Computed values

At the revPBE+D3 level, MgGa2S4 (space group C2/c) shows an a-axis length of 12.513 Å, a lattice parameter b of 22.425 Å, a c lattice constant of 6.361 Å and a beta of 108.75 deg.
In the lab, Rh3Th (Pm-3m) shows a = 4.139 Å (Cu3Au type). According to DFT-PBEsol, Rh₃Th (space group Pm3̄m, #221) has an a-axis length of 4.068 Å.
When PbRh (P6/mmm) is measured, a = 5.678, c = 4.428 Å (diffraction). At the RPBE level, CoSn-type PbRh shows an a-axis length of 5.800 Å and a c lattice constant of 4.559 Å.
As measured, RhTi (P4/mmm) has a = 4.173 Å (CuAu type). According to B3LYP, L10 RhTi has an a-axis length of 2.954 Å and a c lattice constant of 3.464 Å.
When Ta (Im-3m) is measured, a = 3.3 Å (cubic). According to B3LYP, Ta (elemental tantalum) (space group Im3̄m, #229) has an a-axis length of 3.331 Å.
When V2C (Pbcn) is measured, a = 4.567, b = 5.744, c = 5.026 Å (diffraction, on the paper's own axes). At the r2SCAN+rVV10 level, V2C (space group Pbcn) shows an a-axis length of 4.502 Å, a lattice parameter b of 5.729 Å and a c lattice constant of 4.993 Å.
In the lab, HgF2 (Fm-3m) shows a = 5.54 Å (fluorite type). According to B3LYP, HgF2 (space group Fm-3m) has an a-axis length of 5.620 Å.
In the lab, CsErTe3Zn (Cmcm) shows a = 4.36, b = 16.706, c = 11.534 Å (153 K, diffraction, on the paper's own axes). At the RPBE level, CsErTe₃Zn (space group Cmcm, #63) shows an a-axis length of 4.495 Å, a lattice parameter b of 17.930 Å and a c lattice constant of 11.868 Å.